Simulation summary

La2 Mg1 Pt3 Zn4 (P-4m2, #115) by r2SCAN -> plasma frequency 4.09 eV, rms Fermi velocity 4.96 ×10⁵ m/s, resistivity times mean free path 15.3 ×10⁻¹⁶ Ω m², lowest plasma frequency 2.79 eV, highest plasma frequency 4.61 eV, resistivity times mean free path along best axis 12.3 ×10⁻¹⁶ Ω m²
B3 Cd1 K1 O6 (C2/c, #15) by r²SCAN shifted to the HSE06 gap -> refractive index at long wavelengths 1.59, electronic permittivity 2.53, refractive index at 589 nm 1.60, birefringence at long wavelengths 0.090, birefringence at 589 nm 0.093, Abbe number 62
Cl3 Ti1 (C2/c, #15) by r²SCAN+U+rVV10 shifted to the HSE06 gap -> refractive index at long wavelengths 1.93, electronic permittivity 3.74, refractive index at 589 nm 2.00, birefringence at long wavelengths 0.138, birefringence at 589 nm 0.186, onset of direct absorption at 1 per μm 2.67 eV [measured: Cl3 Ti1 (P63/mcm): refractive index = 1.85 (at 700 nm, optical interference during film growth)]
Mn1 O3 Sr1 (Pm-3m, #221) by r²SCAN+U -> electron effective mass 0.39 m_e
Ho1 O6 Rb3 Tm2 (C2/m, #12) by r²SCAN shifted to the HSE06 gap (remark: 4f levels left out) -> onset of direct absorption at 1 per μm 5.34 eV, calculated onset above band gap 0.20 eV, onset of direct absorption at 10 per μm 5.63 eV, direct absorption at 589 nm 0.00 per μm, efficiency of an ideal solar cell 0.5 μm thick by direct absorption 0.0 %
Bi1 La2 N1 (P4/nmm, #129) by r²SCAN+rVV10 -> mean Bader basin volume (La) 22.8 Å³, mean Bader basin volume (Bi) 48.9 Å³, mean Bader basin volume (N) 15.3 Å³
Ba1 Ca1 Pt2 Sn2 (P-3m1, #164) by r2SCAN -> states at the Fermi level 0.70 per eV per atom
Co1 O6 Rh2 Ti1 (R3, #146) by r²SCAN+U -> hole mass (in the ab plane) 4.5 m_e, hole mass (along c) 2.3 m_e
As1 Cu1 O6 Zn2 (C2/c, #15) by r2SCAN -> formation energy -1.27 eV/atom
Ca2CrTa2O8 (P-1) by r²SCAN+U -> gap slope with pressure -96.0 meV/GPa, calculated gap slope with log volume 7.70 eV, calculated least direct gap slope with log volume 7.66 eV, log moment slope with log volume 0.15, hydrostatic bulk modulus 80.2 GPa
Al4 Cu2 Pd1 (I4/mmm, #139) by r2SCAN -> reflectance (450 nm) 63 %, reflectance (550 nm) 63 %, reflectance (633 nm) 59 %, reflectance (650 nm) 58 %
P5 S1 Sc6 (C2/m, #12) by r2SCAN -> plasma frequency 3.53 eV, rms Fermi velocity 7.27 ×10⁵ m/s, resistivity times mean free path 29.0 ×10⁻¹⁶ Ω m², lowest plasma frequency 3.46 eV, highest plasma frequency 3.63 eV, resistivity times mean free path along best axis 27.4 ×10⁻¹⁶ Ω m²
As2 Cd4 P1 Rb1 (R-3m, #166) by r²SCAN+rVV10 -> field gradient Vzz (Rb) -3.62 ×10²¹ V/m², field gradient's asymmetry (Rb) 0.00, quadrupole coupling size (Rb) 11.7 MHz, highest NQR line (Rb) 5.84 MHz, field gradient Vzz (As) 3.74 ×10²¹ V/m², field gradient's asymmetry (As) 0.00
Ba1 Ca2 Mo2 O12 Sr3 (R3m, #160) by r²SCAN shifted to the HSE06 gap -> refractive index at long wavelengths 2.11, electronic permittivity 4.44, refractive index at 589 nm 2.19, birefringence at long wavelengths 0.006, birefringence at 589 nm 0.008, Abbe number 18
Ag1 In2 Mg1 Te4 (Fmm2, #42) by r²SCAN+rVV10 -> unscreened plasma energy of free electrons 2.80 eV, least unscreened plasma energy over polarisations 1.06 eV, lowest plasmon 1.42 eV, interband onset 1.50 eV, width of clear window above plasmon 0.08 eV, sunlight absorbed by an opaque piece 69 %
Ga1 O2 P1 S2 (P1, #1) by r2SCAN -> field gradient Vzz (Ga) -3.70 ×10²¹ V/m², field gradient's asymmetry (Ga) 0.69, quadrupole coupling size (Ga) 15.3 MHz, highest NQR line (Ga) 8.24 MHz, field gradient Vzz (P) 1.20 ×10²¹ V/m², field gradient's asymmetry (P) 0.96
Co1 Ru1 S4 (P21/c, #14) by r2SCAN -> calculated whole band gap of the insulating spin 1.50 eV
Ni1 Pd2 Pt5 (I4/mmm, #139) by r2SCAN -> states at Fermi level with spin-orbit coupling 1.09 per eV per atom
PmCuPBr (R-3m) by r²SCAN+rVV10 -> hole mass (in the ab plane) 1.4 m_e, hole mass (along c) 10 m_e
O11 P2 V3 (P21/c, #14) by r²SCAN+U -> hole mass (along b) 3.4 m_e
Mg2TlIn (R-3m) by r2SCAN -> states at the Fermi level per eV per atom of its element (Tl 6s) 0.076, states at the Fermi level per eV per atom of its element (Tl 6p) 0.45, states at the Fermi level per eV per atom of its element (In 5s) 0.097, states at the Fermi level per eV per atom of its element (In 5p) 0.44
Gd1 Pb3 (Pm-3m, #221) by r2SCAN -> log moment slope with log volume 0.08, hydrostatic bulk modulus 54.0 GPa
Au1 F6 Sr1 (C2/m, #12) by r2SCAN -> field gradient Vzz (Sr) -3.76 ×10²¹ V/m², field gradient's asymmetry (Sr) 0.68, quadrupole coupling size (Sr) 27.8 MHz, highest NQR line (Sr) 4.45 MHz
Br4 Ge1 Li1 Na1 (Imma, #74) by r²SCAN+rVV10 -> nearest neighbours (Li–Br) 2.49 Å, nearest neighbours (Ge–Br) 2.79 Å, nearest neighbours (Na–Br) 2.86 Å
N1 Sn1 Y3 (Pm-3m, #221) by r2SCAN -> colour CIELAB (L*) 62, colour CIELAB (a*) 16, colour CIELAB (b*) -12, colour CIELAB (C*) 20
Au4 Ga4 Sr3 (Immm, #71) by r2SCAN -> unscreened plasma energy of free electrons 4.29 eV, least unscreened plasma energy over polarisations 3.26 eV, lowest plasmon 12.07 eV, plasmonic quality −ε1/ε2 at 633 nm 0.90, sunlight absorbed by an opaque piece 31 %, daylight through a 10 nm film 35 %
Ag1 K3 S2 (R-3c, #167) by r²SCAN+rVV10 shifted to the HSE06 gap -> refractive index at long wavelengths 1.88, electronic permittivity 3.52, refractive index at 589 nm 1.95, birefringence at long wavelengths 0.209, birefringence at 589 nm 0.245, Abbe number 16
Ag1 Co3 H2 O12 P3 (C2/c, #15) by r²SCAN+U -> nearest neighbours (H–O) 1.05 Å, nearest neighbours (P–O) 1.52 Å, nearest neighbours (Co–O) 2.07 Å, nearest neighbours (Ag–O) 2.37 Å
At2 Hg1 O2 Sr2 (C2/m, #12) by HSE06 -> calculated least direct gap 3.37 eV, calculated band gap with spin-orbit coupling 2.19 eV, calculated least direct gap with spin-orbit coupling 2.61 eV
Sr3Au4 (Immm) by r2SCAN -> elastic constant (C11) 61.8 GPa, elastic constant (C12) 38.6 GPa, elastic constant (C13) 27.0 GPa, elastic constant (C22) 76.5 GPa, elastic constant (C23) 43.3 GPa, elastic constant (C33) 85.9 GPa
Cl5 Cu1 Mg1 Na2 (Cmc21, #36) by r2SCAN -> volume 21.5 Å³/atom
Ca2 Ge4 Pd3 Zn1 (P-4m2, #115) by r2SCAN -> colour CIELAB (L*) 82, colour CIELAB (a*) -1, colour CIELAB (b*) 22, colour CIELAB (C*) 22